First-principles data

1. tetragonal NiV (No. 141): DFT (PBEsol) frequency of the lowest Γ-point optical mode (negative values denote imaginary frequencies) 183.8 cm-1
2. tetragonal USAs (No. 129): WC D(E) averaged from about 0.2 eV below to about 0.2 eV above EF 1.633 states/eV per atom, degree of spin polarisation around EF 75.91 %, largest single-site spin moment (m_max) 1.956 μB [lab value: ordered moment = 1.14 μB (for U, neutron diffraction)]
3. monoclinic CoSi (cobalt monosilicide) (No. 12): HSE06 hybrid DFT D(E) averaged from about 0.2 eV below to about 0.2 eV above EF 0.293 states/eV per atom
4. β-manganese pyrovanadate (No. 12), biaxially strained by -1.6% in the (001) plane: MN15 largest single-site spin moment (m_max) 4.555 μB, elastic strain energy 2.421 meV per atom, mean in-plane normal stress in the tension-positive convention -1.523 GPa [lab value: unstrained Mn2V2O7 (alpha, triclinic, P-1): ordered moment = 5.19 μB (single crystal, for Mn, 4 K, single-crystal neutron diffraction refinement)]
5. tetragonal NiFe3Mn4 (No. 115): PBEsol+DMFT calculated Eg 0.00 eV
6. tetragonal Sn4Cu2VZr (No. 99), at the lattice parameters of ZrVCu2Ge4: HSE12s D(E) averaged from about 0.2 eV below to about 0.2 eV above EF 0.143 states/eV per atom
7. orthorhombic HgNb3Ta2 (No. 65): PBEsol+DMFT largest lasting magnetic moment of any d shell in the paramagnetic regime 0.149 μB, largest unscreened (instantaneous) d-shell local moment 1.771 μB, quasiparticle mass renormalisation 1.078
8. cubic ZrRb2Br6 (No. 225): DFT (PBEsol) calculated Eg 2.63 eV
9. orthorhombic HgCd3S3Se (No. 38): HSE06 hybrid DFT conduction-band effective mass 0.12 m_e
10. monoclinic C6H7NO3 (No. 11), at 1.5 GPa: r²SCAN+D3(BJ) (remark: without LO-TO splitting) maximum zone-center phonon frequency (no LO-TO splitting) 3267 cm-1
11. tetragonal palladium(II) fluoride: SevenNet-0 (machine-learned potential) frequency of the lowest Γ-point optical mode (negative values denote imaginary frequencies) 42.10 cm-1
12. cubic Si3As4 (No. 215), uniaxial strain ε = -1.5% along [111]: PBE0 calculated Eg 1.57 eV
13. tetragonal Ni5Mn4 (No. 139), biaxially strained by +3% in the (001) plane: LDA (VWN) (remark: not the ground state) D(E) averaged from about 0.2 eV below to about 0.2 eV above EF 1.140 states/eV per atom, degree of spin polarisation around EF 40.01 %, largest single-site spin moment (m_max) 2.715 μB
14. Ti4N2O5 (I4cm): HSE06 hybrid DFT calculated Eg 2.72 eV
15. monoclinic V3Ca2O8 (No. 12): HISS largest single-site spin moment (m_max) 0.852 μB
16. carbon dioxide phase III: r²SCAN+D3(BJ) modulus of rigidity (Hill average) 4.97 GPa, E_VRH 12.72 GPa, total energy with respect to the Pnma structure -3.98 meV per atom, Poisson's ratio (Hill) 0.281 [lab value: CO2 (Pa-3): Poisson's ratio = 0.26 (80 K); CO2 (solid, Pa-3): Young's modulus = 13.12 GPa (80 K)]
17. MgPb4S2Se3 (R3m): DFT-LDA (remark: doubtful: it includes the strain energy of another functional's geometry) ΔHf -0.52 eV per atom
18. tetragonal Pd4Pt4Fe (No. 139): DFT (PBEsol) atomic volume 14.5 Å^3/atom
19. LaGdO3 (P2/c): r2SCAN meta-GGA (remark: doubtful) conduction-band effective mass 2.10 m_e
20. tetragonal Al4Pt5Rh (No. 123): HSE06 hybrid DFT atomic volume 14.3 Å^3/atom
21. trigonal ZnCa2S3 (No. 164): BLYP hole conductivity effective mass (directional harmonic mean) 0.590 m_e, second-order elastic constant C11 74.13 GPa, second-order elastic constant C12 64.73 GPa, second-order elastic constant C13 33.28 GPa, second-order elastic constant C33 107.4 GPa
22. trigonal Zr4S5Se2Te (No. 156): r²SCAN+D3(BJ) ΔHf -1.50 eV per atom
23. BaZnO2 (P3121), -1% uniaxial strain along [0001]: r2SCAN meta-GGA calculated direct band gap 2.910 eV
24. SrHfTeO6 (P312): N12 conduction-band effective mass 0.58 m_e